First-principles data

formula  symmetry  system  functional  remark  result  expt.
L10 CoNi  P4/mmm  -  LDA  -  density of states within about 0.2 eV of the Fermi level 1.161 states/eV per atom; mean Fermi velocity 3.213 10⁵ m/s; spin polarisation near the Fermi level -71.91 %; largest spin moment on one atom 1.641 μB  CoNi (alloy, Fm-3m): ordered moment = 1.8 μB (for Co, neutron diffuse scattering)
ordered Ge0.125Si0.875  P-43m  phosphorus substituting for silicon (next to 1 Ge and 3 Si), 1 in 28  PBEsol  -  lattice constant a 5.454 Å; mean distance from the doped site to its 4 nearest neighbours 2.353 Å; change in volume per atom -0.778 %  -
TiAl2  Cmmm  -  PBEsol  -  formation energy -0.44 eV/atom  -
Li5Al4  P-3m1  (11-20)-oriented surface, 4.5 Å film  PBE  -  work function 3.00 eV  -
ordered MoS0.75Te1.25  P3m1  selenium substituting for tellurium (site 1 of 5), 1 in 15  LDA  doubtful: it includes the strain energy of another functional's geometry  substitution energy -0.77 eV  -
ZnSiN2  R3m  -  optB88-vdW  -  computed smallest direct gap 0.911 eV  -
ordered In0.5Ga0.5Sb  P3m1  (11-20)-oriented surface, 6.8 Å film  PBEsol+D3  -  computed smallest direct gap 0.962 eV  bulk In0.5Ga0.5Sb (alloy, F-43m): band gap = 0.34 eV
ordered CsGaBr1.5Cl1.5  Fmm2  (110)-oriented surface, 7.5 Å film  r2SCAN  -  electron affinity 2.85 eV  -